Simulation summary

Task: estimate the r2SCAN meta-GGA result for Cs$_2$CuO$_2$ (Ibam).
Answer: formation energy -1.0 eV/atom

Q: What does r2SCAN meta-GGA give for KScF$_4$ (P2/c)?
A: The net magnetic moment is 0.0 μB/atom.

Q: What does r2SCAN meta-GGA give for K$_2$P$_3$ (Fmmm)?
A: The formation energy is -0.6 eV/atom.

Q: What does DFT (PBE) give for BaHgSe$_2$ (Pmc2$_1$)?
A: The formation energy is -1.2 eV/atom.

Q: What does the learned potential PET-MAD, at its own relaxed structure and not DFT's give for CsZrTc$_2$Te$_6$ (P$\bar{1}$)?
A: The volume in a learned potential, at its own relaxed structure is 35.68 Å³ per atom, the formation energy in a learned potential, at its own relaxed structures is -0.655 eV per atom and the energy above rivals in a learned potential, at its own relaxed structures is 54 meV per atom.

Q: What does r2SCAN meta-GGA give for Li4CoCl6F (F-43m)?
A: The volume is 20 Å³/atom.

Q: What does HSE06 hybrid DFT give for double perovskite Ba$_2$NiMoO$_6$ (Fm$\bar{3}$m)?
A: The calculated band gap is 3.8 eV.

Q: What does r²SCAN+rVV10 give for HBO$_2$ (Pc)?
A: The volume is 7 Å³/atom.
In experiments on HBO2 (P21/c), the volume is 8.88 Å³/atom (diffraction).

Q: What does r2SCAN meta-GGA give for Pb7Th3Si6O25 (P3)?
A: The formation energy is -2.7 eV/atom.

Q: What does r²SCAN with spin-orbit coupling give for Cs$_2$TlAsI$_6$ (Fm$\bar{3}$m)?
A: The valley splitting of the valence edge in r2SCAN is 0.000 meV.

Task: estimate the DFT (PBE) result for Li$_3$SbO$_4$ (P2/c).
Answer: net magnetic moment 0.0 μB/atom

Task: estimate the r²SCAN+rVV10 result for CsCuAu2S2 (C2/m).
Answer: volume 27 Å³/atom

Task: estimate the r2SCAN meta-GGA result for VCrGeC (P6$_3$mc).
Answer: net magnetic moment 0.0 μB/atom

Task: estimate the r2SCAN meta-GGA result for CuGe$_2$N$_3$ (Cmc2$_1$).
Answer: density 6.19 g/cm³, energy above competing phases 110 meV/atom and cohesive energy 4.36 eV/atom

Task: estimate the DFT (PBE) result for VReB$_2$ (P2$_1$/c).
Answer: bulk modulus 320 GPa

Task: estimate the r2SCAN meta-GGA result for Mn$_4$AgAu (P4/mmm).
Answer: net magnetic moment 0.0 μB/atom